Calculated properties

Ni$_{4}$AgSe$_{8}$ in F$\bar{4}$3m, no. 216, +1.6% uniaxial strain along [111] | MS0 | electronic density of states near the Fermi level (within about 0.4 eV) 0.522 states/eV per atom
Na$_{2}$VS$_{2}$F in C2/m, no. 12 | HISS | net magnetization 0.00 μB/atom
Pb5SSe4 in C2/m | GFN1-xTB (tight binding) (remark: without LO-TO splitting) | highest-frequency Γ mode without LO–TO splitting 248 1/cm
SbF3 in Ama2 | r²SCAN+D3(BJ) | calculated band-gap energy 5.02 eV; vs measured: optical gap 4.3 eV (UV-vis-NIR absorption edge)
IrCu$_{2}$Ni in I4/mmm, no. 139 | PBEsol+DMFT | long-time d-shell moment in the paramagnet (maximum over sites) 0.302 μ_B | largest instantaneous d-electron local moment 1.033 μ_B | quasiparticle mass enhancement 1/Z 1.374
SnSSe in I2$_{1}$2$_{1}$2$_{1}$, no. 24 | optB88-vdW (remark: doubtful: it relaxed to a cell whose proportions differ from the given one's by over 8%) | average volume per atom 29.8 Å³ per atom
CdHgSe$_{2}$ in P3m1, no. 156 | DFT (PBEsol) | formation enthalpy -0.37 eV atom⁻¹
HfFe$_{4}$Al$_{8}$ in I4/mmm, no. 139, at 5 GPa | DFT (r2SCAN) | C13 61.29 GPa | C33 354.9 GPa | C44 83.36 GPa | maximum site-projected spin moment 1.748 μ_B | isotropic Poisson ratio (VRH) 0.223 | polycrystalline longitudinal sound velocity 7.150 km/s
Ag$_{3}$TeF$_{8}$ in C222, no. 21 | DFT (PBEsol) | formation enthalpy -1.38 eV atom⁻¹
Pt$_{2}$Pb$_{3}$Se$_{3}$Te$_{2}$ in R$\bar{3}$m, no. 166 | PET-OMat-S (machine-learned potential) | average volume per atom 26.1 Å³ per atom
In$_{5}$AlP$_{2}$As$_{4}$ in P4mm, no. 99, +1% uniaxial strain along [110] | DFT (PBEsol) | calculated band-gap energy 0.00 eV
Sc$_{4}$RuCo in I422, no. 97 | MS-B86bl | electronic density of states near the Fermi level (within about 0.2 eV) 0.965 states/eV per atom
RuPd$_{2}$Si$_{4}$ in R$\bar{3}$m, no. 166 | MACE-MPA-0 (machine-learned potential) | K$_{0}$ 148 GPa
BaSr3Zr4O12 in Amm2 | DFT (r2SCAN) (remark: doubtful) | hole effective mass m$_{h}$* harmonically averaged over directions 1.987 m₀
K$_{4}$Au$_{2}$PBi in Amm2, no. 38, +1% uniaxial strain along [100] | LAK | m$_{e}$* 0.43 m₀
SrLi$_{6}$Zn$_{4}$ in P$\bar{6}$m2, no. 187, on the lattice of SrMg6Zn4 | r²SCAN+rVV10+SOC | electronic density of states near the Fermi level (within about 0.4 eV) 0.457 states/eV per atom